Simulation summary

Within r2SCAN+rVV10, a (001) slab of NbTiTe4 [No. 10] is found to have a surface formation energy of 0.20 J m-2. Within PBEsol ΔSCF, scaled to measurement, GdHBrF [No. 166] is found to have an estimated lowest 4f→5d absorption energy of Ce³⁺ of 4.16 eV. Within r2SCAN+U, Ni6GeO8 [No. 225] is found to have a bulk modulus B0 of 186 GPa. The (100) surface of ScMnPt2 [P4/mmm] was studied in r2SCAN, where its surface formation energy equals 1.71 J m-2. A (103) slab of Cu2ScSi2 [No. 139] was studied in RPBE, where its RPBE molecular adsorption energy of N2 equals -0.13 eV. Within r2SCAN+rVV10, the neutral Ag vacancy in HfAg3F7 [No. 8] (Ag-rich conditions) is found to have an E_f of 1.52 eV. Within r2SCAN+rVV10, Si4Te3Se [No. 13] is found to have a ΔEf of 0.23 eV atom⁻¹. WLuO4 [No. 13] was studied in r2SCAN+U, where its OH* binding free energy ΔG_OH equals -0.33 eV, its overpotential for water oxidation to O₂ equals 2.13 V and its ΔG_O* − ΔG_OH* equals 0.03 eV. Within HSE06, PbAg2GeSe4 [No. 23] is found to have a computed direct band gap of 1.03 eV and a computed SOC-corrected band gap of 0.11 eV. Within r2SCAN, interstitial F in AlHf4N3 [P63/mmc] is found to have an interstitial fluorine binding energy of 3.18 eV, a volume occupied by a single inserted F atom of 4.1 Å³ and a change in the cell's net magnetic moment due to a single fluorine interstitial of 0.00 Bohr magnetons. Within r2SCAN, a (100) slab of HgMgS2 [No. 122] is found to have a surface formation energy of 0.50 J m-2. Within r2SCAN, Cu3MoSi8P12 [No. 1] is found to have a total magnetic moment per atom of 0.00 μB per atom. Within r2SCAN+rVV10, ZnLa2O4 [No. 64] is found to have a density of 6.97 g cm⁻³, an energy above the convex hull of competing phases of 43 meV atom⁻¹ and a cohesive energy of 6.18 eV atom⁻¹. Within r2SCAN, a (10-14) slab of SnNiO3 [No. 148] is found to have a surface formation energy of 1.24 J m-2. Within r2SCAN+rVV10, lautite (CuAsS) is found to have a density of 4.96 g cm⁻³, an energy above the convex hull of competing phases of -10 meV atom⁻¹ and a cohesive energy of 3.66 eV atom⁻¹. Measurements on CuAsS (lautite, Pna21) find a density of 4.9 g/cm³. A (100) slab of In3PS3 [No. 31] was studied in the study of adsorption in HSE06+D4 (starting from r2SCAN+rVV10's structures), where its ΔE_ads(CO) at the HSE06-D4 level equals -0.45 eV. A (0001) slab of 211 MAX phase AlTa2C was studied in r2SCAN, where its O adsorption energy (r2SCAN) equals -2.74 eV. Within r2SCAN, a (010) slab of In2Pd2La [No. 11] is found to have a surface formation energy of 0.98 J m-2. Within r2SCAN, Zr63Sr [No. 229] is found to have a V/N of 23.4 A^3/atom. Within r2SCAN+rVV10, In2TeSe2 [R-3m] is found to have a V/N of 27.1 A^3/atom. CoCrHf [No. 38] was studied in r2SCAN, where its total magnetic moment per atom equals 0.70 μB per atom. The neutral O vacancy in HgNd2O4 [No. 12] (O-rich conditions) was studied in r2SCAN, where its E_f equals 2.45 eV. Within r2SCAN, a (10-10) slab of Ir2CoBa3O9 [No. 194] is found to have an O adsorption energy (r2SCAN) of 1.69 eV. Within r2SCAN+rVV10, InSn3Bi [P21/m] is found to have a density of 7.84 g cm⁻³, an energy above the convex hull of competing phases of 130 meV atom⁻¹, a cohesive energy of 3.00 eV atom⁻¹ and an electronic DOS g(EF) of 0.46 per eV per atom.